## Zn2Fe2Nb2O9 [Cc, #9]
r²SCAN results
largest single-site spin moment (m_max): 3.660 μB

## VBrCl [Cm], at 1.5 GPa
PBE+D3(BJ) results
remark: doubtful: differences from other cells or methods may come from unequal k-meshes, smearings or other settings
largest single-site spin moment (m_max): 2.290 μB

## La2FeAlO6 [R-3], -0.75% biaxial strain in the (0001) plane
GGA-PBE results
remark: not the ground state
largest single-site spin moment (m_max): 3.780 μB
E_strain: 1.473 meV atom⁻¹
average of the two in-plane principal stresses (tension taken as positive): -2.734 GPa

## ReNa2Cl6 [R-3, #148], on the lattice of ReAg2Cl6
HSE06@PBE results
largest single-site spin moment (m_max): 2.209 μB

## Sc2TiBiO6 [R3, #146]
GGA-PBE results
largest single-site spin moment (m_max): 0.897 μB

## Na6Mn2FeO6 [C2/c, #15]
PBE+U results
largest single-site spin moment (m_max): 4.500 μB

## NaGeVO4 [Pnma, #62]
PBE+U results
largest single-site spin moment (m_max): 1.890 μB

## NaAgMnF6 [P4_2nm, #102]
PBE+U results
largest single-site spin moment (m_max): 3.150 μB

## LiAgMnO2 [C2/c, #15]
r²SCAN results
largest single-site spin moment (m_max): 4.290 μB

## Cu2Sc3GaO8 [R-3m]
r²SCAN results
largest single-site spin moment (m_max): 0.686 μB

## Sr2TiMnO6 [P4/mmm, #123], +2% uniaxial strain along [100]
GGA-PBE results
remark: not the ground state
largest single-site spin moment (m_max): 2.565 μB

## Mn5Se8 [C2/m, #12]
GGA-PBEsol results
remark: doubtful
largest single-site spin moment (m_max): 2.691 μB

## Gd3Ni4Si2P2 [Immm, #71]
PBE+U results
largest single-site spin moment (m_max): 6.920 μB

## Cu2FeSiTe4 [Fmm2, #42], -1.6% biaxial strain in the (001) plane
GGA-PBEsol results
largest single-site spin moment (m_max): 2.708 μB
E_strain: 2.964 meV atom⁻¹
average of the two in-plane principal stresses (tension taken as positive): -1.178 GPa

## Cr4SiSb2 [I4/mcm, #140]
GGA-PBE results
largest single-site spin moment (m_max): 1.410 μB

## CeOTe [P3m1, #156]
GGA-PBE results
largest single-site spin moment (m_max): 0.149 μB

## KMgNiO6I [P312, #149], +3.6% biaxial strain in the (0001) plane
GGA-PBEsol results
largest single-site spin moment (m_max): 1.523 μB
E_strain: 27.60 meV atom⁻¹
average of the two in-plane principal stresses (tension taken as positive): 7.926 GPa

## MgNiCr4O8 [F-43m, #216], +3.6% biaxial strain in the (111) plane
DFT-LDA results
largest single-site spin moment (m_max): 2.715 μB

## CoNiF4 [Cmmm, #65]
PBE0 results
largest single-site spin moment (m_max): 2.781 μB

## Na2MnO2 [C2/c, #15]
PBE+U results
largest single-site spin moment (m_max): 4.510 μB

## BaNi2P2O8 [R-3, #148], +0.5% biaxial strain in the (10-10) plane
r²SCAN results
largest single-site spin moment (m_max): 1.688 μB
expt.: unstrained BaNi2P2O8 (R-3): ordered moment = 2 μB (for Ni, 4.2 K, neutron diffraction)

## Rb3MgFe2F9 [P6_3/mmc, #194]
r²SCAN results
largest single-site spin moment (m_max): 3.690 μB

## KCuMnS2 [I-4m2, #119]
PW91 results
largest single-site spin moment (m_max): 4.138 μB

## B20-type MnGe, on the lattice of RuGe
r²SCAN results
largest single-site spin moment (m_max): 2.886 μB
expt.: MnGe (P213): ordered moment = 1.81 μB (for Mn, in a model of a helix of constant moment, at 1.8 K, by neutron diffraction, on a powder)

## InMnF3 [R3m, #160]
HSEsol results
largest single-site spin moment (m_max): 4.640 μB

## NiGa2O4 [R3m, #160]
GGA-PBEsol results
largest single-site spin moment (m_max): 1.425 μB

## AgCrP2Se6, sheet, +1.2% uniaxial strain in its plane, at right angles to a shortest lattice vector
HSE results
largest single-site spin moment (m_max): 3.130 μB

## Li4FeF7 [F-43m, #216]
r²SCAN results
largest single-site spin moment (m_max): 4.269 μB

## Co2Fe2Ru2O9 [P-3c1]
r²SCAN results
largest single-site spin moment (m_max): 3.940 μB

## Na3V2NiO6 [P-1]
r²SCAN results
largest single-site spin moment (m_max): 1.650 μB

## Li2CrI6O18 [P3]
PBE+U results
largest single-site spin moment (m_max): 2.180 μB

## MgCr3Fe2O8 [Cm, #8]
PBE+U results
largest single-site spin moment (m_max): 4.300 μB